## aluminum germanide (Al12Ge) [R-3, no. 148]
r²SCAN results
total magnetic moment per atom: 0.00 μ_B/atom

## lutetium copper oxide (Lu3CuO6) [P-1, no. 2]
r2SCAN+U+rVV10 results
total magnetic moment per atom: 0.00 μ_B/atom

## ordered Ta2W9As0.5P0.5 [P4mm, no. 99]
r²SCAN results
total magnetic moment per atom: 0.00 μ_B/atom

## copper beryllium indium selenide (CuBe2InSe4) [I-4, no. 82]
HSE06 results
total magnetic moment per atom: 0.00 μ_B/atom

## Pt2AlGe [P21/c]
r²SCAN results
total magnetic moment per atom: 0.00 μ_B/atom

## Ru5Rh7 intermetallic [P3m1, no. 156]
r²SCAN results
total magnetic moment per atom: 0.00 μ_B/atom

## Dy5Lu3Os2Al2 [F-43m]
r²SCAN results
remark: 4f moments left out
total magnetic moment per atom: 0.00 μ_B/atom

## CrVO4-type indium orthophosphate
r²SCAN results
total magnetic moment per atom: 0.00 μ_B/atom

## manganese cobalt germanide (MnCoGe2) [P21, no. 4]
r²SCAN results
total magnetic moment per atom: 0.00 μ_B/atom

## Zr8O3N9 [R-3]
r²SCAN results
total magnetic moment per atom: 0.00 μ_B/atom

## trigermanium tetranitride [P31c, no. 159]
r²SCAN results
total magnetic moment per atom: 0.00 μ_B/atom

## cesium metaniobate [P4mm, no. 99]
HSE06 results
total magnetic moment per atom: 0.00 μ_B/atom

## CsLiY2Ge2S6 [R-3]
r2SCAN+rVV10 results
total magnetic moment per atom: 0.00 μ_B/atom

## hafnium copper arsenide (HfCu2As2) [P-3m1, no. 164]
r2SCAN+rVV10 results
total magnetic moment per atom: 0.00 μ_B/atom

## hafnium zirconium oxide (HfZr2O6) [P42/mnm, no. 136]
HSE06 results
total magnetic moment per atom: 0.00 μ_B/atom

## CeNiIn2 intermetallic [Cmcm, no. 63]
r²SCAN results
total magnetic moment per atom: 0.31 μ_B/atom

## TcW7AgBa23O48 [I4mm, no. 107]
r2SCANh results
total magnetic moment per atom: 0.00 μ_B/atom

## Ni2SiP3 [P21, no. 4]
r²SCAN results
total magnetic moment per atom: 0.00 μ_B/atom

## AlCsTeS [Cc, no. 9]
r2SCAN+rVV10 results
total magnetic moment per atom: 0.00 μ_B/atom

## LaGdCl6 [R3]
r²SCAN results
remark: the magnetic order is undecided
total magnetic moment per atom: 0.88 μ_B/atom

## PbHg6Al8Te20 [P1]
r2SCAN+rVV10 results
total magnetic moment per atom: 0.00 μ_B/atom

## NbNiAg [P4/nmm]
r²SCAN results
total magnetic moment per atom: 0.00 μ_B/atom

## Nb2Ti2Mg5C3O6 [P-3m1, no. 164]
r²SCAN results
total magnetic moment per atom: 0.00 μ_B/atom

## barium iridium oxide (Ba7Ir2O12) [R32, no. 155]
r²SCAN results
total magnetic moment per atom: 0.00 μ_B/atom

## SbTe2F6 [P-1, no. 2]
r2SCAN+rVV10 results
total magnetic moment per atom: 0.00 μ_B/atom

## SrPbF4 [P4/mmm]
r2SCAN+rVV10 results
total magnetic moment per atom: 0.00 μ_B/atom

## tantalum digermanide [Pnma, no. 62]
r²SCAN results
total magnetic moment per atom: 0.00 μ_B/atom

## chromium ditelluride [P3m1, no. 156]
r2SCAN+rVV10 results
total magnetic moment per atom: 0.10 μ_B/atom
lab value: CrTe2 (P-3m1): saturation moment per atom = 0.7 μB (magnetisation)

## PbF3 [Cmme]
r2SCAN+rVV10 results
total magnetic moment per atom: 0.00 μ_B/atom

## copper molybdenum nitride (CuMo2N3) [P-6m2, no. 187]
r²SCAN results
total magnetic moment per atom: 0.00 μ_B/atom

## Sr2Pt6Sn intermetallic [Fm-3m, no. 225]
PBEsol results
total magnetic moment per atom: 0.00 μ_B/atom

## Ca5Al2 [Ibam]
r²SCAN results
total magnetic moment per atom: 0.00 μ_B/atom